DFT results

- Cd(NH3)I2 in R3m, no. 160: HSE06 theoretical band gap 3.25 eV
- Cs6K6As2Te3 in R-3m, no. 166: PBE volume 50.4 Å³/atom
- CaMgSn in F-43m: r²SCAN volume 30.2 Å³/atom [experiment: CaMgSn (Pnma): volume = 26.68 Å³/atom (diffraction)]
- CsK2BO3 in Pmmn: r²SCAN formation energy -2.09 eV/atom
- AgHg2GaTe4 in P-4m2: r²SCAN density 6.72 g/cm³, energy above competing phases 83 meV/atom, cohesive energy 2.15 eV/atom, states at Fermi level 0.19 per eV per atom
- Pb2HfSe4 in Pbam: HSE06+D3 theoretical band gap 1.26 eV
- NaBiCd2F8 in I4/mmm, no. 139: r²SCAN density 6.23 g/cm³, energy above competing phases -3 meV/atom, cohesive energy 3.67 eV/atom
- BaCrO4 in P21/m: PBE formation energy -2.42 eV/atom [experiment: BaCrO4 (Pnma): formation enthalpy = -1446 kJ/mol (298 K)]
- GaAlAs2 in Pna21, no. 33: HSE06 theoretical band gap 1.95 eV
- VMoSeS3 in P3m1, no. 156: r2SCAN+rVV10 volume 18.5 Å³/atom
- TlNi2S2 in I4/mmm, no. 139: r2SCAN+rVV10 density 7.18 g/cm³, energy above competing phases 53 meV/atom, cohesive energy 4.06 eV/atom, states at Fermi level 0.76 per eV per atom
- Ra2PbMoO6 in I4/m, no. 87: r²SCAN density 8.51 g/cm³, energy above competing phases 62 meV/atom, cohesive energy 5.22 eV/atom